| Formula | Symmetry | Case | Functional | Result | expt. |
|---|---|---|---|---|---|
| D022 TiAl3 | I4/mmm | - | DFT (PBEsol) | density of states within about 0.2 eV of the Fermi level 0.431 states/eV per atom; mean Fermi velocity 4.635 10⁵ m/s; shear modulus (Hill average) 92.12 GPa; Young's modulus (Hill average) 216.7 GPa; elastic constant C11 201.8 GPa; elastic constant C12 90.05 GPa | shear modulus = 93 GPa (tI8, polycrystal, average of single-crystal constants), Young's modulus = 215.7 GPa (tI8, polycrystal, average of single-crystal constants), C11 = 217.7 GPa (tetragonal, single crystal), C12 = 57.7 GPa (tetragonal, single crystal) |
| wurtzite CdS | P63mc | at 4 GPa | PET-OMat-S (machine-learned potential) | mean lattice thermal conductivity at 300 K 9.993 W/(m K); lattice thermal conductivity across the c axis at 300 K 9.405 W/(m K); lattice thermal conductivity along the c axis at 300 K 11.17 W/(m K); mean lattice thermal conductivity at 300 K with a single isotope of each element 10.44 W/(m K) | CdS (P63mc) at ambient pressure: thermal conductivity = 16 W/(m K) (300 K), thermal conductivity = 20 W/(m K) (along c, 300 K); CdS (greenockite, P63mc) at ambient pressure: thermal conductivity = 14 W/(m K) (in the basal plane) |
| hexagonal CdTe | - | - | HSE06@PBE | calculated band gap 1.49 eV | CdTe (P63mc): band gap = 1.47 eV (film, UV-Vis absorption) |
| Ga3Nb | I4/mmm | - | DFT (PBEsol) | volume 15.4 Å³ per atom | volume = 15.69 Å³/atom (diffraction) |
| rock salt LuS | Fm-3m | - | SevenNet-0 (machine-learned potential) | volume 19.5 Å³ per atom | volume = 18.82 Å³/atom (diffraction) |
| AlMo2Nb | P4/mmm | - | DFT-LDA | density of states within about 0.2 eV of the Fermi level 0.863 states/eV per atom; mean Fermi velocity 3.687 10⁵ m/s | - |
| C4NbTaTi2 | P4/mmm | - | DFT (PBEsol) | lowest optical phonon at the zone centre (negative if imaginary) 134.5 cm⁻¹; resistivity from phonons at 300 K (in the basal plane) 15.21 μΩ cm; resistivity from phonons at 300 K (along c) 22.21 μΩ cm; electron-phonon coupling constant λ 0.492; electrons' mean free path at 300 K 6.877 nm | - |
| AsB4N3 | P-43m | - | PET-OMAD-S (machine-learned potential) | longitudinal speed of sound in a polycrystal 11.17 km/s; transverse speed of sound in a polycrystal 6.911 km/s; elastic Debye temperature 1149 K | - |